Computed values

Compound, Space group, Case, Method, Result, experimental value
MgNiGaO4, "Imma, No. 74", -, DFT (r2SCAN), net magnetic moment μ 0.1 μB/atom, -
EuReNO2, I4/mcm, -, PBE+U, highest spin magnetic moment among all atomic sites 6.700 Bohr magnetons, -
SrZnYTaO6, "F-43m, No. 216", -, hybrid DFT (HSE06), calculated minimum direct energy gap 4.644 eV; hole conductivity effective mass (directional harmonic mean) 0.675 m0, -
pentacene, "P-1, No. 2", external pressure of 0.5 GPa, HISS, calculated band-gap energy 1.3 eV, "C22H14 (P-1) at ambient pressure: optical gap 1.84 eV (single crystal, 20 K, transmission EELS)"
rock-salt yttrium nitride, "Fm-3m, No. 225", "[001], [110] shear strain component = +3.38%", DFT (PBEsol), elastic strain energy 6.447 meV/atom; shear stress component 4.253 GPa, -
SmMgPO, "R-3m, No. 166", -, MACE-MPA-0 (machine-learned potential), bulk modulus B 96 GPa, -
Sr6N2BiAs, Fm-3m, -, PET-OMAD-S+D3(BJ) (machine-learned potential), heat of formation -1.1 eV/atom, -
LaCuO3, Pm-3m, -, DFT (r2SCAN), bulk modulus B 193 GPa, -
In3GaSe4, "P3m1, No. 156", -1.6% strain applied along the [11-20] axis, r2SCAN+D3(BJ), cell volume per atom 28 Å³ per atom, -
Pb2SeTe, "P4/mmm, No. 123", -, DFT (r2SCAN), lowest ω_opt(Γ) (< 0 if imaginary) -49.35 cm^-1, -
Ba3PbW2O6F8, "P1, No. 1", constrained to the Ba3CaW2O6F8 lattice, r2SCAN0, calculated band-gap energy 5.7 eV, -
Ti5Se6Te4, "P-3m1, No. 164", -, rev-vdW-DF2, N(E) within ~0.4 eV of E_F 0.482 states/eV per atom, -
Cd2Sn2HgTe5, "P-1, No. 2", P-1 atomic arrangement with 56% mixed pairs, DFT (r2SCAN), cell volume per atom 30 Å³ per atom, -
hexagonal tungsten carbide, "P-6m2, No. 187", -2.4% strain applied along the [1-100] axis, MN15-L, N(E) within ~0.2 eV of E_F 0.118 states/eV per atom, -
Ba2ZnAl, "Imm2, No. 44", -1.5% isotropic strain within the (100) plane, DFT (PBEsol), average in-plane stress (tensile positive) -1.030 GPa, -
ZnTlN3O6, "R3, No. 146", -, DFT (PBEsol), calculated minimum direct energy gap 1.927 eV, -